Computed values

- LiBa<sub>3</sub>Ti<sub>5</sub>Ta<sub>3</sub>O<sub>21</sub> (Cmc2<sub>1</sub>): DFT (r2SCAN) mean atomic volume 12.6 A^3/atom
- SrLaMgTaO<sub>6</sub> (Pc): hybrid DFT (HSE06) mean atomic volume 12.7 A^3/atom
- Ti3Ge7O20 (Cmmm): DFT (r2SCAN) mean atomic volume 9.7 A^3/atom
- ZrO<sub>2</sub> (P-43m): DFT (r2SCAN) mean atomic volume 11.2 A^3/atom [measured: ZrO2 (P21/c): volume 11.74 Å³/atom (diffraction)]
- tetragonal double perovskite Sr<sub>2</sub>CaWO<sub>6</sub>: DFT (r2SCAN) mean atomic volume 13.8 A^3/atom [measured: Sr2CaWO6 (P21/c): volume 13.84 Å³/atom (293 K, diffraction)]
- CIF3 (Cmce): HSE06+D3 mean atomic volume 21.0 A^3/atom
- Cs<sub>2</sub>WO<sub>4</sub> (Pnma): r2SCAN+rVV10 mean atomic volume 22.6 A^3/atom
- LiMg<sub>2</sub>Ga (Fm-3m): DFT (r2SCAN) mean atomic volume 18.0 A^3/atom [measured: volume 17.72 Å³/atom (diffraction)]
- LaAuSb<sub>2</sub> (P4/nmm): DFT (r2SCAN) mean atomic volume 26.5 A^3/atom [measured: volume 25.66 Å³/atom (diffraction)]
- Zn<sub>2</sub>HfO<sub>4</sub> (P4<sub>1</sub>22): r2SCAN0 mean atomic volume 11.6 A^3/atom
- Ba2YFe3O8 (P4/mmm): r2SCAN+U mean atomic volume 13.0 A^3/atom
- CaAs2P (P-1): r2SCAN+rVV10 mean atomic volume 22.0 A^3/atom